DFT results

tetragonal FeNi$_5$PdPt (space group P4/mmm)
functional: DFT-r2SCAN
remark: without LO-TO splitting
top optical phonon: 286 cm⁻¹

monoclinic germanium dioxide (space group Cc)
functional: MACE-MPA-0+D3(BJ) (machine-learned potential)
volume: 16.4 Å³ per atom
measured: GeO2 (P42/mnm): volume = 9.26 Å³/atom (diffraction)